Crystal, Symmetry, System, Method, Result, experiment
GaSH, "P1, triclinic", -, r²SCAN+D3(BJ), length of lattice vector a 3.576 Å; b lattice parameter 3.576 Å; lattice parameter c 10.17 Å, -
BeHgS2, "R3m, rhombohedral", -, r²SCAN, length of lattice vector a 3.749 Å; lattice parameter c 19.35 Å, -
BaAgF6, "C2/m, monoclinic", -, r²SCAN, length of lattice vector a 6.611 Å; b lattice parameter 7.629 Å; lattice parameter c 4.825 Å; ρ 5.035 g/cm^3; mean NN distance 2.073 Å; average distance from Ag to its 6 nearest neighbors 1.991 Å, -
In2Al2NP3, "Amm2, orthorhombic", -, r²SCAN, length of lattice vector a 3.891 Å; b lattice parameter 7.630 Å; lattice parameter c 10.78 Å; ρ 4.055 g/cm^3; mean NN distance 2.220 Å; average distance from P to its 4 nearest neighbors 2.434 Å, -
Mo2Si, "I4/mcm, tetragonal", -, r²SCAN, length of lattice vector a 5.931 Å; lattice parameter c 4.921 Å, -
Mo3Ir, Pm-3n, "Ta substituting for Mo, 8.33% Ta", r²SCAN, length of lattice vector a 4.982 Å; average distance from the impurity site to the 14 nearest atoms 2.905 Å; relative change in volume per atom 0.868 %, -
SmCuSi, "P6_3/mmc, hexagonal", -, PBEsol, length of lattice vector a 4.083 Å; lattice parameter c 8.160 Å, "a = 4.185, c = 7.669 Å (diffraction)"
Cu2Al3, "P-3m1, trigonal", "In-on-Al substitution (6-fold site), 1 in 18", r²SCAN, length of lattice vector a 4.134 Å; lattice parameter c 5.005 Å; average distance from the impurity site to the 6 nearest atoms 2.600 Å; relative change in volume per atom 1.903 %, -